ordered Hf0.4Zr0.6Se2 [C2/m]
functional: r²SCAN+D3(BJ)
mean atomic volume: 25.4 A^3/atom

α-zinc orthovanadate, Hf_{V} center, substituted fraction x = 1/4
functional: HSE06
computed maximum bandgap in the neighbourhood of the Fermi energy: 3.893 eV
computed ε(lowest unoccupied) − ε(highest occupied): 0.000 eV
experiment: undoped Zn3V2O8 (Cmce): band gap = 2.96 eV (powder, UV-vis absorption edge with integrating sphere)

AgAl3 [Pmmn]
functional: PBEsol
mean atomic volume: 16.2 A^3/atom

Ca2MgCu3As4 [C222], Ag_{Cu} center (4-fold site), substituted fraction x = 1/9
functional: r2SCAN
a-axis length: 6.005 Å
cell parameter along the b axis: 6.047 Å
c lattice constant: 10.42 Å
avg. dopant–NN distance (4 neighbors): 2.737 Å
ΔV/V (per-atom volumes): 1.351 %

Ru2NiCu5 [P3m1], (11-20) surface, 6.4 Å film
functional: PBEsol
surface energy per unit area: 2.26 J/m2

Ta2Nb5 [I4/mmm], (110) surface, 11.6 Å film
functional: r2SCAN
electron work function: 4.66 eV

ScGeTe, film with its surfaces parallel to the (100) planes, approximately 10 Å thick, indexed in the ordered unit cell, with S on the outermost Te sites
functional: HSE06
D(E) averaged from about 0.2 eV below to about 0.2 eV above EF: 0.229 states/eV per atom

CsPdBr3 [C2/c]
functional: PET-OMAD-S (machine-learned potential)
mean atomic volume: 33.8 A^3/atom

BaAu2GeS2Se2 [P21212]
functional: PBEsol
median optical transition energy E_med: 4.331 eV

SrO4Cl2, V_{Sr} (q = 0) center in a sheet, 28-atom supercell
functional: r2SCAN
computed maximum bandgap in the neighbourhood of the Fermi energy: 3.254 eV
computed ε(lowest unoccupied) − ε(highest occupied): 0.000 eV

Sc6C2Bi3(101) surface [I4/mmm], 4.3 Å thick
functional: r²SCAN+SOC
D(E) averaged from about 0.2 eV below to about 0.2 eV above EF: 0.860 states/eV per atom

Cu2MoCl6 [R-3]
functional: r²SCAN+D3(BJ)
net magnetization: 0.22 μB per atom

Hf5Ru6Sn [Immm]
functional: optB88-vdW
D(E) averaged from about 0.4 eV below to about 0.4 eV above EF: 0.245 states/eV per atom

SrAuZn3 [I4mm], (100) surface, 8.5 Å film
functional: HISS
computed band gap Eg: 0.00 eV

In2Ga5Sb7 [P1], neutral Ga-on-In antisite (site 1 of 2), 28-atom cell, from the pure elements
functional: AM05
remark: doubtful: it includes the strain energy of another functional's geometry
formation energy: -0.13 eV

YbCu2 [P63/mmc]
functional: AM05
remark: doubtful: the average over energy may be far from the value at the Fermi level itself, and can even change the other way
D(E) averaged from about 0.4 eV below to about 0.4 eV above EF: 0.487 states/eV per atom